Q: What does r²SCAN give for Na$_{2}$FeO$_{3}$ (space group C2/c)?
A: The maximum local magnetic moment is 2.91 Bohr magnetons, the μ$_{0M}$ is 0.00 T and the energy of the lowest non-ferromagnetic order relative to the ferromagnetic state is -92 meV per magnetic atom.

Q: What does r2SCAN+U give for Li$_{3}$Mn$_{2}$NbO$_{6}$ (space group C2/m)?
A: The maximum local magnetic moment is 4.21 Bohr magnetons, the μ$_{0M}$ is 0.00 T and the energy of the lowest non-ferromagnetic order relative to the ferromagnetic state is -30 meV per magnetic atom.

Q: What does r2SCAN+U give for KMn$_{2}$CrO$_{6}$ (space group Cmcm) (remark: the magnetic order is undecided)?
A: The maximum local magnetic moment is 2.74 Bohr magnetons, the μ$_{0M}$ is 0.76 T and the energy of the lowest non-ferromagnetic order relative to the ferromagnetic state is 0.0 meV per magnetic atom.

Task: estimate the r2SCAN+rVV10 result for AmBO$_{3}$ (space group Pnma).
Answer: maximum local magnetic moment 5.51 Bohr magnetons, μ$_{0M}$ 0.00 T and energy of the lowest non-ferromagnetic order relative to the ferromagnetic state -3 meV per magnetic atom

Task: estimate the r2SCAN+U result for AgNiF$_{3}$ (space group C2/m).
Answer: maximum local magnetic moment 1.75 Bohr magnetons, μ$_{0M}$ 0.00 T and energy of the lowest non-ferromagnetic order relative to the ferromagnetic state -13 meV per magnetic atom

Task: estimate the PBEsol result for Fe$_{4}$AlSi$_{3}$ (space group R3) (remark: the magnetic order is undecided).
Answer: maximum local magnetic moment 0.20 Bohr magnetons, μ$_{0M}$ 0.09 T, modulus of the electron spin polarization P(E$_{F}$) 24 % and energy of the lowest non-ferromagnetic order relative to the ferromagnetic state 1 meV per magnetic atom

Q: What does r²SCAN give for Ca$_{3}$MnFe$_{2}$O$_{8}$ (space group Pmn2$_{1}$)?
A: The maximum local magnetic moment is 3.72 Bohr magnetons, the μ$_{0M}$ is 0.00 T and the energy of the lowest non-ferromagnetic order relative to the ferromagnetic state is -115 meV per magnetic atom.

Q: What does r²SCAN give for MnFe4CoSi2 (space group R3m)?
A: The maximum local magnetic moment is 2.86 Bohr magnetons, the μ$_{0M}$ is 1.58 T, the modulus of the electron spin polarization P(E$_{F}$) is 5 % and the energy of the lowest non-ferromagnetic order relative to the ferromagnetic state is 17 meV per magnetic atom.

Q: What does r²SCAN give for KTlCr$_{2}$Se$_{4}$ (space group P2/m)?
A: The maximum local magnetic moment is 3.02 Bohr magnetons, the μ$_{0M}$ is 0.37 T and the energy of the lowest non-ferromagnetic order relative to the ferromagnetic state is 2 meV per magnetic atom.

Q: What does r2SCAN+U give for FeMo$_{2}$O$_{7}$ (space group P$\bar{1}$)?
A: The maximum local magnetic moment is 3.47 Bohr magnetons, the μ$_{0M}$ is 0.00 T and the energy of the lowest non-ferromagnetic order relative to the ferromagnetic state is -1 meV per magnetic atom.

Experiment gives Mn5Si3 (P63/mcm) an ordered moment of 2.3 μB (for Mn, the largest of the sites' moments).
Q: What does r²SCAN give for hexagonal Mn5Si3 (space group P63/mcm)?
A: The maximum local magnetic moment is 3.25 Bohr magnetons, the μ$_{0M}$ is 1.62 T, the modulus of the electron spin polarization P(E$_{F}$) is 8 % and the energy of the lowest non-ferromagnetic order relative to the ferromagnetic state is 88 meV per magnetic atom.

As measured, La2Ni7 (P63/mmc) has a saturation moment per atom of 0.08556 μB (in a saturating field, 4.2 K, magnetisation extrapolated from high field). As measured, La2Ni7 (hexagonal Ce2Ni7 type, P63/mmc) has an ordered moment of 0.12 μB (single crystal, for Ni, magnetization).
Task: estimate the r²SCAN result for La2Ni7 (space group R-3m) (remark: the magnetic order is undecided).
Answer: maximum local magnetic moment 0.46 Bohr magnetons, μ$_{0M}$ 0.12 T, modulus of the electron spin polarization P(E$_{F}$) 42 % and energy of the lowest non-ferromagnetic order relative to the ferromagnetic state 1 meV per magnetic atom

Task: estimate the r2SCAN+U result for Cu$_{2}$FeVO$_{4}$ (space group P$\bar{1}$).
Answer: maximum local magnetic moment 3.95 Bohr magnetons, μ$_{0M}$ 0.00 T and energy of the lowest non-ferromagnetic order relative to the ferromagnetic state -38 meV per magnetic atom

Experimentally, RbMnBr3 (CsNiCl3 type, P63/mmc) has an ordered moment of 3.6 μB (for Mn, extrapolated to 0 K, neutron diffraction).
Task: estimate the r2SCAN+U result for rubidium manganese tribromide (space group Cmcm).
Answer: maximum local magnetic moment 4.58 Bohr magnetons, μ$_{0M}$ 0.00 T and energy of the lowest non-ferromagnetic order relative to the ferromagnetic state -8.2 meV per magnetic atom

Task: estimate the r²SCAN result for GdMg5Cu2 (space group Immm).
Answer: maximum local magnetic moment 7.22 Bohr magnetons, μ$_{0M}$ 0.00 T, modulus of the electron spin polarization P(E$_{F}$) 0.0 % and energy of the lowest non-ferromagnetic order relative to the ferromagnetic state -16 meV per magnetic atom

Q: What does r2SCAN+rVV10 give for MnSnTe$_{5}$ (space group I$\bar{4}$)?
A: The maximum local magnetic moment is 4.38 Bohr magnetons, the μ$_{0M}$ is 0.00 T and the energy of the lowest non-ferromagnetic order relative to the ferromagnetic state is -22.7 meV per magnetic atom.

Task: estimate the r2SCAN+U result for NaMnFeF$_{7}$ (space group Imma).
Answer: maximum local magnetic moment 4.08 Bohr magnetons, μ$_{0M}$ 0.08 T and energy of the lowest non-ferromagnetic order relative to the ferromagnetic state -53 meV per magnetic atom

Q: What does r²SCAN give for Li2Ti3O6 (space group C2) (remark: the magnetic order is undecided)?
A: The maximum local magnetic moment is 0.18 Bohr magnetons, the μ$_{0M}$ is 0.00 T, the modulus of the electron spin polarization P(E$_{F}$) is 0.0 % and the energy of the lowest non-ferromagnetic order relative to the ferromagnetic state is -0.6 meV per magnetic atom.

Q: What does r2SCAN+U+rVV10 give for Cr$_{2}$XeF$_{10}$ (space group P$\bar{1}$) (remark: the magnetic order is undecided)?
A: The maximum local magnetic moment is 1.57 Bohr magnetons, the μ$_{0M}$ is 0.12 T and the energy of the lowest non-ferromagnetic order relative to the ferromagnetic state is -1 meV per magnetic atom.

Task: estimate the r²SCAN result for Sr$_{3}$Mn$_{2}$As$_{3}$H (space group P$\bar{6}$2m).
Answer: maximum local magnetic moment 3.92 Bohr magnetons, μ$_{0M}$ 0.00 T and energy of the lowest non-ferromagnetic order relative to the ferromagnetic state -141 meV per magnetic atom

Q: What does r²SCAN give for Na2MnSiO4 (space group Pc)?
A: The maximum local magnetic moment is 3.97 Bohr magnetons, the μ$_{0M}$ is 0.00 T and the energy of the lowest non-ferromagnetic order relative to the ferromagnetic state is -2 meV per magnetic atom.

Q: What does r²SCAN give for KFe$_{3}$O$_{5}$ (space group R32)?
A: The maximum local magnetic moment is 3.81 Bohr magnetons, the μ$_{0M}$ is 0.00 T and the energy of the lowest non-ferromagnetic order relative to the ferromagnetic state is -380 meV per magnetic atom.

Q: What does r²SCAN give for LiNbCo$_{2}$ (space group Fm$\bar{3}$m)?
A: The maximum local magnetic moment is 1.33 Bohr magnetons, the μ$_{0M}$ is 0.00 T, the modulus of the electron spin polarization P(E$_{F}$) is 0.0 % and the energy of the lowest non-ferromagnetic order relative to the ferromagnetic state is -115 meV per magnetic atom.

Task: estimate the r²SCAN result for NiMn$_{2}$(BO$_{3}$)$_{2}$ (space group P2$_{1}$2$_{1}$2).
Answer: maximum local magnetic moment 4.18 Bohr magnetons, μ$_{0M}$ 0.00 T and energy of the lowest non-ferromagnetic order relative to the ferromagnetic state -23 meV per magnetic atom

When FeB (Pnma) is measured, the ordered moment is 1.1 μB (for Fe, 4 K, magnetisation) and the saturation moment per atom is 0.56 μB (FeB type, bulk magnetic measurements).
Task: estimate the PBE result for β-FeB (space group Pnma).
Answer: maximum local magnetic moment 1.20 Bohr magnetons, μ$_{0M}$ 0.85 T, modulus of the electron spin polarization P(E$_{F}$) 74 % and energy of the lowest non-ferromagnetic order relative to the ferromagnetic state 21 meV per magnetic atom

Task: estimate the r2SCAN+U+rVV10 result for InVCl3 (space group P63/mmc).
Answer: maximum local magnetic moment 2.42 Bohr magnetons, μ$_{0M}$ 0.00 T and energy of the lowest non-ferromagnetic order relative to the ferromagnetic state -124 meV per magnetic atom

Task: estimate the r2SCAN+U result for TlFe$_{2}$F$_{7}$ (space group Pmc2$_{1}$).
Answer: maximum local magnetic moment 4.04 Bohr magnetons, μ$_{0M}$ 0.00 T and energy of the lowest non-ferromagnetic order relative to the ferromagnetic state -104.7 meV per magnetic atom

Q: What does r2SCAN+U give for TlMnO$_{3}$ (space group Pnma)?
A: The maximum local magnetic moment is 3.51 Bohr magnetons, the μ$_{0M}$ is 0.81 T, the modulus of the electron spin polarization P(E$_{F}$) is 83 % and the energy of the lowest non-ferromagnetic order relative to the ferromagnetic state is 25 meV per magnetic atom.

Task: estimate the r2SCAN+rVV10 result for manganic chloride (space group R$\bar{3}$c).
Answer: maximum local magnetic moment 4.00 Bohr magnetons, μ$_{0M}$ 0.55 T and energy of the lowest non-ferromagnetic order relative to the ferromagnetic state 31 meV per magnetic atom

Q: What does r²SCAN give for Zr$_{2}$MnIrSi$_{2}$ (space group Pmc2$_{1}$)?
A: The maximum local magnetic moment is 3.26 Bohr magnetons, the μ$_{0M}$ is 0.00 T, the modulus of the electron spin polarization P(E$_{F}$) is 0.0 % and the energy of the lowest non-ferromagnetic order relative to the ferromagnetic state is -12 meV per magnetic atom.

Experiment gives CsCuCl3 (phase not stated) an ordered moment of 0.58 μB (for Cu, 4.2 K, neutron diffraction).
Task: estimate the r²SCAN result for caesium copper trichloride (space group C2/c).
Answer: maximum local magnetic moment 0.58 Bohr magnetons, μ$_{0M}$ 0.00 T and energy of the lowest non-ferromagnetic order relative to the ferromagnetic state -2 meV per magnetic atom

As measured, CoPO4 (Pnma) has an ordered moment of 3.1 μB (for Co, neutron powder diffraction).
Q: What does r2SCAN+U give for cobalt(III) phosphate (space group C222$_{1}$)?
A: The maximum local magnetic moment is 2.90 Bohr magnetons, the μ$_{0M}$ is 0.00 T and the energy of the lowest non-ferromagnetic order relative to the ferromagnetic state is -20 meV per magnetic atom.